First-principles data

- Ti3GeC2 (space group P63/mmc): r2SCAN+D4 (remark: the same as without the splitting, since it is a metal in r²SCAN+D4) highest phonon at Γ with LO-TO splitting 681 cm⁻¹
- chalcopyrite CdGeP2 (space group I-42d), on the r2SCAN structure: r2SCAN with independent particles and HSE06's gap (remark: at long wavelengths) refractive index 3.17, birefringence 0.00775 [experiment: refractive index 3.15 (chalcopyrite, at 10600 nm), size of the birefringence 0.0135 (at 2100 nm, optically positive, prism)]
- Nb2CAs MAX phase (space group P63/mmc): vdW-DF-cx elastic constant C33 356 GPa, elastic constant C44 180 GPa, elastic constant C66 116 GPa
- wurtzite ZnS: r²SCAN bulk modulus 78 GPa [experiment: bulk modulus 76.4 GPa (single crystal)]
- cubic Laves phase HfCo2: r2SCANh volume 13.8 Å³ per atom [experiment: volume 13.68 Å³/atom (diffraction)]
- RbAuI3 (space group C2/m): revPBE (remark: it relaxed far from the starting structure) volume 54.5 Å³ per atom [experiment: volume 40.85 Å³/atom (295 K, diffraction)]
- pyrite-type SiP2 (space group Pa-3): r2SCAN+rVV10 energy of formation -0.17 eV per atom
- wurtzite CuH: r2SCAN+D3 volume 7.7 Å³ per atom [experiment: volume 8.36 Å³/atom (diffraction)]
- rock-salt EuS (space group Fm-3m, cubic): rev-vdW-DF2 energy of formation -2.30 eV per atom [experiment: formation enthalpy -2.342 eV/atom (cubic, 298 K)]
- trigonal Pb5Ge3O11 (space group P3, trigonal): rVV10 lattice constant a 10.349 Å, lattice constant c 10.835 Å [experiment: a = 10.19, c = 10.624 Å (diffraction)]
- monoclinic AlCl3 (space group C2/m, monoclinic): HSE06+D3 lattice constant a 5.890 Å, lattice constant b 10.192 Å, lattice constant c 6.094 Å, cell angle β 108.37 degrees [experiment: a = 5.914, b = 10.234, c = 6.148 Å (diffraction structure refinement, on the paper's own axes)]
- LuN (space group Fm-3m): LDA energy of formation -2.16 eV per atom [experiment: formation enthalpy -72.2 kcal/mol (NaCl type)]
- orthorhombic CsYZnSe3 (space group Cmcm, orthorhombic): LAK energy of formation -1.63 eV per atom
- Ca12Al14O33 (space group I-4), on the r2SCAN structure: G₀W₀@HSE06 calculated least direct gap 4.31 eV [experiment: Ca12Al14O33 (I-43d): band gap 7.0 eV (stoichiometric insulating C12A7, approximate)]
- pyrite-type RuO2: rev-vdW-DF2 volume 9.5 Å³ per atom [experiment: RuO2 (P42/mnm): volume 10.45 Å³/atom (diffraction)]
- orthorhombic SbF3 (space group Ama2, orthorhombic): revPBE+D3 volume 17.0 Å³ per atom [experiment: volume 16.76 Å³/atom (diffraction)]
- romarchite (SnO): PBEsol lattice constant a 3.806 Å, lattice constant c 4.751 Å [experiment: a = 3.849, c = 4.894 Å (296 K, diffraction)]
- AlB2-type CrB2 (space group P6/mmm, hexagonal): rev-vdW-DF2 (remark: in its own antiferromagnetic order) net moment 0.00 μB per atom
- orthorhombic CaMgSi (space group Pnma, orthorhombic): LAK longitudinal speed of sound 7.29 km/s, transverse speed of sound 4.57 km/s, Debye temperature 529 K
- rutile SnO2: r2SCAN+rVV10 (remark: the highest of several in any direction) LO phonon at Γ 753 cm⁻¹
- triclinic TlSbS2, geometry: r2SCAN-rVV10: G₀W₀@r2SCAN, plus r2SCAN's shift by spin-orbit coupling calculated least direct gap 2.11 eV [experiment: smallest direct gap 1.69 eV (300 K, reflectivity)]
- trigonal Ba3NiTa2O9 (space group P-3m1, trigonal): PBE0 lattice constant a 5.754 Å, lattice constant c 7.080 Å [experiment: a = 5.755, c = 7.075 Å (1:2 ordered hexagonal perovskite)]
- celestine (SrSO4): LDA (remark: of the electrons alone, at long wavelengths) refractive index 1.71, birefringence 0.0146 [experiment: refractive index 1.622 (celestine), size of the birefringence 0.009 (celestine, at 589 nm, gamma minus alpha)]
- orthorhombic Pb3Bi2S6 (space group Cmcm, orthorhombic): PBE+D3 lattice constant a 4.077 Å, lattice constant b 13.399 Å, lattice constant c 20.610 Å [experiment: a = 4.09, b = 13.58, c = 20.51 Å (diffraction, on the paper's own axes)]
- gray As (space group R-3m): vdW-DF-cx elastic constant C33 54.0 GPa, elastic constant C44 50.9 GPa, elastic constant C66 50.8 GPa [experiment: C33 59.11 GPa (295 K, quoted from Pace et al.), C44 22.5 GPa (single crystal, ultrasonic pulse echo), C66 50 GPa (single crystal, ultrasonic pulse echo)]
- perovskite KCoF3: revPBE calculated band gap 0.85 eV
- orthorhombic IrS2 (space group Pnma, orthorhombic), r²SCAN-relaxed geometry: G₀W₀@r2SCAN, plus r2SCAN's shift by spin-orbit coupling calculated least direct gap 1.11 eV [experiment: optical gap 0.9 eV (orthorhombic, polycrystal, p-type)]
- sursassite (Mn2Al3Si3O11(OH)3): optB86b-vdW elastic constant C33 270 GPa, elastic constant C44 59.7 GPa, elastic constant C66 86.6 GPa
- δ-TaN (space group Fm-3m, cubic): PBEsol volume 10.5 Å³ per atom [experiment: TaN (P6/mmm): volume 11.28 Å³/atom (diffraction)]
- monoclinic Tl2Hg3S4 (space group C2/c, monoclinic): revTPSS lattice constant a 11.638 Å, lattice constant b 6.728 Å, lattice constant c 13.086 Å, cell angle β 115.04 degrees
- tetragonal TlAgTe2 (space group I-4m2, tetragonal): MS2 lattice constant a 3.351 Å, lattice constant c 19.642 Å [experiment: a = 3.92, c = 15.22 Å (298 K)]
- chalcopyrite AgAlTe2: PBEsol lattice constant a 6.284 Å, lattice constant c 12.102 Å [experiment: a = 6.3, c = 11.84 Å (chalcopyrite, 298 K)]